hcp Ti was studied in DFT (PBEsol), where its volume per atom equals 16.7 Å³ per atom. In experiments on Ti (P63/mmc), the volume is 17.64 Å³/atom (diffraction).
Within DFT (PBE), cubic BAs [F-43m] (+1.5% biaxial strain in the (001) plane) is found to have a volume per atom of 14.3 Å³ per atom. As measured, unstrained BAs (F-43m) has a volume of 13.63 Å³/atom (diffraction).
β-LiAl [Fd-3m] was studied in PW91, where its volume per atom equals 16.2 Å³ per atom.
tetragonal ordered Mg0.75Zn0.25O [I4/mmm, #139] (+2.4% biaxial strain in the (001) plane) was studied in rigid-ion Morse (force field), where its volume per atom equals 9.7 Å³ per atom.
ZnTe was studied in DFT (PBEsol), where its volume per atom equals 27.9 Å³ per atom. When it is measured, the volume is 28.22 Å³/atom (diffraction).
alpha-ThSi2-type LaSi2 was studied in DFT (r2SCAN), where its volume per atom equals 21.8 Å³ per atom.
tetragonal AlGa2P2As [I-4m2, #119] was studied in DFT (PBEsol), where its volume per atom equals 21.1 Å³ per atom.
tetragonal AuHf2 [I4/mmm, #139] was studied in DFT (PBEsol), where its volume per atom equals 19.8 Å³ per atom. Experiment gives it a volume of 20.19 Å³/atom (diffraction).
Within GFN1-xTB (tight binding), GaAs (+1.2% biaxial strain in the (001) plane) is found to have a volume per atom of 24.4 Å³ per atom. As measured, unstrained GaAs (F-43m) has a volume of 22.59 Å³/atom (diffraction).
Within DFT (r2SCAN), AlB2-type ZrB2 (at 5 GPa) is found to have a volume per atom of 10.1 Å³ per atom. As measured, ZrB2 (P6/mmm) at ambient pressure has a volume of 10.18 Å³/atom (diffraction).
NaCl-type LiH (at 20 GPa) was studied in r2SCAN+D3(BJ), where its volume per atom equals 5.7 Å³ per atom. When LiH (Fm-3m) at ambient pressure is measured, the volume is 8.16 Å³/atom (diffraction).
BeZnS2 [P-4m2] was studied in DFT (PBEsol), where its volume per atom equals 16.6 Å³ per atom.
Within DFT (LDA), rock-salt CsCl [Fm-3m, #225] is found to have a volume per atom of 38.0 Å³ per atom. In the lab, it shows a volume of 43.24 Å³/atom (diffraction).
Within DFT (r2SCAN), cubic ZnCuN [F-43m, #216] is found to have a volume per atom of 10.9 Å³ per atom.
CuAu-ordered Ga2AsSb [P-4m2] was studied in MS2, where its volume per atom equals 25.7 Å³ per atom.
cubic AlP (-2% biaxial strain in the (001) plane) was studied in DFT (r2SCAN), where its volume per atom equals 20.1 Å³ per atom.